r²SCAN run on BaIn2O4 (space group P21/m), Si substituting for In (site 1 of 2), 1 in 8 finished: lattice constant a = 6.310 Å, length of lattice vector b = 4.342 Å, lattice constant c = 8.024 Å, average distance from the dopant site to its 6 nearest neighbors = 1.873 Å, relative variation of the volume per atom = -1.850 %
GGA-PBEsol run on Ba3SmInS6 (space group R-3c) finished: lattice constant a = 11.95 Å, lattice constant c = 13.89 Å; vs experiment: a = 12.063, c = 13.853 Å (K4CdCl6 type)
r²SCAN run on A15 Mo3Ge (space group Pm-3n), Na substituting for Mo, 1 in 24 finished: lattice constant a = 4.943 Å, average distance from the dopant site to its 14 nearest neighbors = 2.883 Å, relative variation of the volume per atom = 0.503 %
r²SCAN run on SrCaAg2 (space group P4/mmm), scandium dopant on a strontium site (Sc_Sr), on 1 of 8 sublattice sites finished: lattice constant a = 3.765 Å, lattice constant c = 7.503 Å, average distance from the dopant site to its 14 nearest neighbors = 3.357 Å, relative variation of the volume per atom = -2.666 %
r²SCAN run on Rh3Bi2S2 (space group I2_13) finished: lattice constant a = 8.251 Å
r²SCAN run on Ca3CrN3 (space group Cmcm) finished: lattice constant a = 8.429 Å, length of lattice vector b = 10.21 Å, lattice constant c = 5.019 Å; vs experiment: a = 8.503, b = 10.284, c = 5.032 Å (diffraction, on the paper's own axes)
r²SCAN run on PbSi2C3 (space group P3m1), boron dopant on a carbon site (B_C) (site 4 of 6), B doping level: 5.56% finished: lattice constant a = 3.289 Å, lattice constant c = 16.51 Å, average distance from the dopant site to its 4 nearest neighbors = 1.993 Å, relative variation of the volume per atom = 0.753 %
r2SCAN+rVV10 run on Bi3Te2S (space group P-3m1), Nb substituting for Bi (next to 3 S), 1 in 18 finished: lattice constant a = 4.310 Å, lattice constant c = 23.64 Å, average distance from the dopant site to its 3 nearest neighbors = 2.407 Å, relative variation of the volume per atom = -1.211 %
r²SCAN run on Pd5Zn2Si (space group Pbam), copper dopant on a zinc site (Cu_Zn), on 1 of 8 sublattice sites finished: lattice constant a = 5.385 Å, length of lattice vector b = 10.29 Å, lattice constant c = 4.049 Å, average distance from the dopant site to its 10 nearest neighbors = 2.678 Å, relative variation of the volume per atom = -0.400 %
r²SCAN run on TaCr2 (space group Fd-3m), cadmium dopant on a tantalum site (Cd_Ta), on 1 of 8 sublattice sites finished: lattice constant a = 6.893 Å, average distance from the dopant site to its 16 nearest neighbors = 2.885 Å, relative variation of the volume per atom = 0.010 %
r²SCAN run on Hf3Zr3CN3 (space group P1), tin dopant on a zirconium site (Sn_Zr) (next to 2 C and 4 N), on 1 of 9 sublattice sites finished: lattice constant a = 3.275 Å, length of lattice vector b = 5.730 Å, average distance from the dopant site to its 6 nearest neighbors = 2.548 Å, relative variation of the volume per atom = 2.002 %
r²SCAN run on BiInMn2O6 (space group R3), As substituting for Bi, 1 in 4 finished: lattice constant a = 5.392 Å, lattice constant c = 13.95 Å, average distance from the dopant site to its 6 nearest neighbors = 2.213 Å, relative variation of the volume per atom = -0.344 %
GGA-PBEsol run on UNi2P2 (space group I4/mmm), palladium dopant on a nickel site (Pd_Ni), on 1 of 10 sublattice sites finished: lattice constant a = 3.722 Å, lattice constant c = 9.950 Å, average distance from the dopant site to its 4 nearest neighbors = 2.381 Å, relative variation of the volume per atom = 1.696 %
r²SCAN run on Y3RuNi2 (space group P4/mmm) finished: lattice constant a = 3.377 Å, lattice constant c = 10.14 Å, density = 6.966 g/cm3, ⟨dNN⟩ = 2.913 Å, minimum nearest-neighbour distance = 2.909 Å
r²SCAN run on Ba2PtCu (space group R3m), potassium dopant on a barium site (K_Ba) (site 1 of 2), on 1 of 14 sublattice sites finished: lattice constant a = 4.484 Å, lattice constant c = 25.42 Å, average distance from the dopant site to its 6 nearest neighbors = 3.409 Å, relative variation of the volume per atom = -0.130 %
r²SCAN run on YRh3Cu2 (space group P6/mmm) finished: lattice constant a = 5.216 Å, lattice constant c = 4.025 Å
r²SCAN run on TiFe4Zn (space group F-43m), gallium dopant on a zinc site (Ga_Zn), on 1 of 4 sublattice sites (remark: doubtful) finished: lattice constant a = 6.743 Å, average distance from the dopant site to its 16 nearest neighbors = 2.825 Å, relative variation of the volume per atom = -0.900 %
r²SCAN run on MnFePt2Ni4 (space group Pmm2), Au substituting for Pt (next to 4 Mn, 6 Ni and 2 Pt), 1 in 8 finished: lattice constant a = 3.664 Å, length of lattice vector b = 3.724 Å, lattice constant c = 7.306 Å, average distance from the dopant site to its 12 nearest neighbors = 2.680 Å, relative variation of the volume per atom = 0.561 %
r²SCAN run on YCo2Si2 (space group I4/mmm) finished: lattice constant a = 3.852 Å, lattice constant c = 9.729 Å; vs experiment: a = 3.888, c = 9.734 Å (powder, X-ray diffraction)
r²SCAN run on Nb6WIr (space group Amm2), Sn substituting for Nb (site 1 of 4), 1 in 24 finished: lattice constant a = 4.592 Å, length of lattice vector b = 6.485 Å, lattice constant c = 9.228 Å, average distance from the dopant site to its 8 nearest neighbors = 2.873 Å, relative variation of the volume per atom = 0.648 %
r²SCAN run on Sc6IrCo5 (space group Cmmm) finished: lattice constant a = 4.464 Å, length of lattice vector b = 13.39 Å, lattice constant c = 6.306 Å, density = 6.667 g/cm3, ⟨dNN⟩ = 2.718 Å, minimum nearest-neighbour distance = 2.714 Å
GGA-PBEsol run on SnPS3, 2D sheet finished: lattice constant a = 6.515 Å, separation of the outermost nuclei along the surface normal = 3.316 Å
HSE run on Ba3ZnN2O (space group P4/mmm), phosphorus dopant on a nitrogen site (P_N), on 1 of 8 sublattice sites finished: lattice constant a = 4.132 Å, lattice constant c = 9.430 Å, mean dopant–nearest-neighbour distance = 2.125 Å, relative variation of the volume per atom = 4.290 %
r²SCAN run on InNiO3 (space group Pnma) finished: lattice constant a = 5.299 Å, length of lattice vector b = 7.469 Å, lattice constant c = 5.081 Å, density = 7.317 g/cm3, ⟨dNN⟩ = 1.977 Å, minimum nearest-neighbour distance = 1.925 Å
r²SCAN run on ZrSc3N4 (space group Pm-3m), phosphorus dopant on a nitrogen site (P_N) (next to 6 Sc), on 1 of 16 sublattice sites finished: lattice constant a = 4.577 Å, average distance from the dopant site to its 6 nearest neighbors = 2.427 Å, relative variation of the volume per atom = 3.497 %
r²SCAN run on Co3Pt2Cu3 (space group Pmmm) finished: lattice constant a = 3.759 Å, length of lattice vector b = 3.766 Å, lattice constant c = 7.107 Å
r²SCAN run on YbAl2Si2 (space group P-3m1) finished: lattice constant a = 4.138 Å, lattice constant c = 6.773 Å; vs experiment: a = 4.144, c = 6.915 Å (295 K, powder X-ray diffraction)
r²SCAN run on Ca2Ir4ZnGa3 (space group P-4m2) finished: lattice constant a = 4.180 Å, lattice constant c = 10.31 Å
r²SCAN run on MgIr8 (space group I4/mmm) finished: lattice constant a = 8.186 Å, lattice constant c = 3.861 Å, density = 20.05 g/cm3, ⟨dNN⟩ = 2.668 Å, minimum nearest-neighbour distance = 2.640 Å
r²SCAN run on La3ScSn12 (space group P4/mmm) finished: lattice constant a = 4.777 Å, lattice constant c = 18.79 Å
HSE run on monoclinic Y2O3 (space group C2/m), As substituting for O (site 5 of 5), 1 in 18 finished: lattice constant a = 14.06 Å, length of lattice vector b = 3.613 Å, lattice constant c = 8.911 Å, average distance from the dopant site to its 5 nearest neighbors = 2.752 Å, relative variation of the volume per atom = 6.158 %
r²SCAN run on Co5Ni3Si4 (space group Pm) finished: lattice constant a = 4.866 Å, length of lattice vector b = 3.668 Å, lattice constant c = 6.995 Å